{"formula": "B2 nickel monoaluminide", "sg": "Pm-3m", "xc": "DFT (PBE)", "density of states within about 0.2 eV of the Fermi level [states/eV per atom]": 0.412, "mean Fermi velocity [10⁵ m/s]": 7.378}
{"formula": "ZrTiN2O(0 1 0)", "sg": "Cc", "case": "5.4 Å slab", "xc": "DFT (PBE)", "surface energy [J/m2]": 1.21}
{"formula": "Si3GeC2(0 1 0)", "sg": "Cc", "case": "5.0 Å slab", "xc": "DFT (PBE)", "remark": "doubtful: it includes the strain energy of another functional's geometry", "surface energy [J/m2]": 1.29}
{"formula": "α-cadmium(II) sulfate", "case": "Cu_Cd, 1-in-4 replacement", "xc": "DFT (PBE)", "substitution energy [eV]": 2.39}
{"formula": "clausthalite (lead monoselenide)", "case": "(1 1 0) slab, 11.0 Å slab", "xc": "r2SCAN+rVV10", "electron affinity [eV]": 4.32, "measured": "PbSe (Fm-3m): electron affinity = 4.2 eV"}
{"formula": "SrRu2As2", "sg": "I4/mmm", "case": "(100) surface, 6.3 Å film", "xc": "DFT (LDA)", "density of states within about 0.2 eV of the Fermi level [states/eV per atom]": 0.643}
{"formula": "In3Al5N8", "sg": "Pm", "xc": "hybrid DFT (HSE06)", "calculated widest gap near the Fermi level [eV]": 2.815, "calculated gap between filled and empty levels [eV]": 2.815}
{"formula": "orthorhombic nickel monogermanide(0 1 0)", "case": "5.2 Å slab", "xc": "DFT (LDA)", "density of states within about 0.4 eV of the Fermi level [states/eV per atom]": 0.543}
{"formula": "MnFeB8(1 1 0)", "sg": "P2/m", "case": "5.0 Å slab", "xc": "DFT (LDA)", "net moment [μB/atom]": 0.05}
{"formula": "zirconium(IV) selenide", "sg": "P63/mmc", "case": "isolated sheet, 2 layers thick", "xc": "PBE+D3(BJ)", "electron affinity [eV]": 5.61, "measured": "ZrSe2 (P-3m1): electron affinity = 5.02 eV ((001) face, photoemission threshold minus known band gap)"}
{"formula": "Ta4Nb2CN2", "sg": "P1", "xc": "MACE-MPA-0 (machine-learned potential)", "transverse speed of sound in a polycrystal [km/s]": 2.896, "elastic Debye temperature [K]": 403.1}
{"formula": "CdZn4S4Se(11-20)", "sg": "R3m", "case": "7.8 Å slab", "xc": "DFT (PBEsol)", "electron affinity [eV]": 3.88}
{"formula": "IrRu2NiGe2(0 0 1)", "sg": "P-4m2", "case": "18.7 Å slab", "xc": "DFT (PBEsol)", "remark": "doubtful: it includes the strain energy of another functional's geometry", "surface energy [J/m2]": 1.80}
{"formula": "CaHg", "sg": "Cmmm", "case": "V_Hg^{0}, 32-atom simulation cell, +1% equibiaxial strain parallel to (110)", "xc": "DFT (PBEsol)", "density of states within about 0.4 eV of the Fermi level [states/eV per atom]": 0.619}
{"formula": "CdZnS2", "sg": "P3m1", "case": "N_S (next to 3 Cd and 1 Zn), with 25% nitrogen", "xc": "PBE+U", "remark": "doubtful: the moment doesn't fit the electron count, so bands are partly filled on this k-mesh", "net spin moment of the cell [μB]": 0.718, "largest spin moment on one atom [μB]": 0.480}
{"formula": "Y3AlN4(11-20)", "sg": "R-3m", "case": "8.3 Å slab", "xc": "DFT (PBE)", "electron affinity [eV]": 2.38}